Simulation summary

La2RhIn4Si2 in I4/mmm by rMS-RPBEl => calculated band-gap energy 0.00 eV
XeC2O4F2 in C2/m, no. 12, -4.5% (100) biaxial strain by HSE06+D3(BJ) (remark: doubtful) => hole effective mass (harmonic mean over directions) 4.635 m₀
rock-salt potassium bromide in Fm-3m, no. 225, ε_[111] = +3%, uniaxial by GW (G0W0 from r²SCAN) => calculated band-gap energy 7.30 eV; vs measured: unstrained KBr (Fm-3m): band gap 7.4 eV
Bi3RuFe2O9 in P-3m1 by HSE06 => total magnetic moment per atom 0.73 μB per atom
Hf2VS4Te2 in Cm by LDA => total magnetic moment per atom 0.13 μB per atom
Sn4GeSiC2 in Pm, no. 6, pressurized to 8 GPa by HSE06 => calculated band-gap energy 0.00 eV
PdCrSe4 in P2/m, spins alternating (010) planes by HSE06 => maximum spin magnetic moment on a single atom 3.000 μ_B
ZrRe3S5Te3 in P3m1, no. 156 by LDA => calculated band-gap energy 0.00 eV
Sc3CoGa3Ge2 in P-62m, no. 189, ε_[1-100] = -1.5%, uniaxial by r²SCAN+rVV10 => cell volume per atom 16.4 Å³ per atom
ZrRhAl5 in P4/mmm, -2.4% biaxial strain in the (100) plane, other dimensions held by AM05 => density of states within about 0.2 eV of the Fermi energy 0.316 states/eV per atom
ordered Ba0.25Ca0.75O in Cmmm, no. 65, pressurized to 6 GPa by HSE06 => maximum first-shell bond length around oxygen 2.571 Å, relative volume variation -5.212 %
Co2PtCu in Pmmm, no. 47 by PBEsol => Debye temperature Θ_D from the average sound velocity 404.8 K
Fe4CoSn2 in R-3m, no. 166, pressurized to 12 GPa by r2SCAN => relative volume variation -7.191 %
Ga3S4 in C2/m, no. 12 by r2SCAN (remark: doubtful) => conventional-cell β 112.6 deg
NiGaSe2 in P-4m2 by mBEEF => cell volume per atom 21.0 Å³ per atom
SrHOCl in C2/m by SevenNet-l3i5 (machine-learned potential) => cell volume per atom 19.6 Å³ per atom